Ti₁₂Al₃InN₄ (Im3̄m) by MACE-MPA-0 (machine-learned potential) -> θD from the mean sound velocity 568.4 K
ordered Mg₀.₇₅Zn₀.₂₅Se (Pm3̄m) by PET-OMat-S (machine-learned potential) -> θD from the mean sound velocity 350.7 K
Si₆C₄SnGe (P1) by MACE-MPA-0 (machine-learned potential) -> θD from the mean sound velocity 516.8 K
ordered Ta₀.₅Nb₀.₅ (P2₁/m) by PBEsol -> θD from the mean sound velocity 266.3 K [lab value: Ta0.5Nb0.5 (alloy, Im-3m): Debye temperature 239 K (calorimetric, T³ term of normal-state heat capacity)]